Calculated properties

EuRe4B4 (space group P4_22_12, No. 94) by GGA-PBE => average volume per atom 13 Å³/atom
GdRuSi (space group P4/nmm) by r²SCAN => average volume per atom 20 Å³/atom; vs experiment: volume = 19.11 Å³/atom (diffraction)
MnP (space group P4/nmm, No. 129) by r²SCAN => average volume per atom 20 Å³/atom; vs experiment: MnP (Pnma): volume = 12.34 Å³/atom (diffraction)
LiTlCu2S2 (space group P4/nmm, No. 129) by r²SCAN => average volume per atom 18 Å³/atom
hexagonal Na3Bi (space group P63/mmc) by r2SCAN+rVV10 => average volume per atom 30 Å³/atom
TlVI3 (space group P6_3/mmc, No. 194) by r2SCAN+U+rVV10 => average volume per atom 35 Å³/atom
Lu2VRe2Si4 (space group P2_1/c, No. 14) by GGA-PBE => average volume per atom 16 Å³/atom
Li2BeSiO4 (space group Pc) by GGA-PBE => average volume per atom 9 Å³/atom; vs experiment: volume = 8.88 Å³/atom (diffraction)
BiCuPd2O6 (space group Cmmm, No. 65) by r2SCAN+rVV10 => average volume per atom 12 Å³/atom
Sc2Pt2In (space group P4/mbm) by r²SCAN => average volume per atom 19 Å³/atom
NbS2 (space group P-6m2, No. 187) by r2SCAN+rVV10 => average volume per atom 21 Å³/atom
Sr4NiTaO8 (space group Imma, No. 74) by r2SCAN+U => average volume per atom 14 Å³/atom
Mn3Co2RhAs3 (space group Amm2) by r²SCAN => average volume per atom 14 Å³/atom
SmAuBi2 (space group P4/nmm) by r2SCAN+rVV10 => average volume per atom 26 Å³/atom
SrZnSbF (space group P4/nmm, No. 129) by GGA-PBE => average volume per atom 22 Å³/atom
RbCdAs (space group P4/nmm, No. 129) by r²SCAN => average volume per atom 30 Å³/atom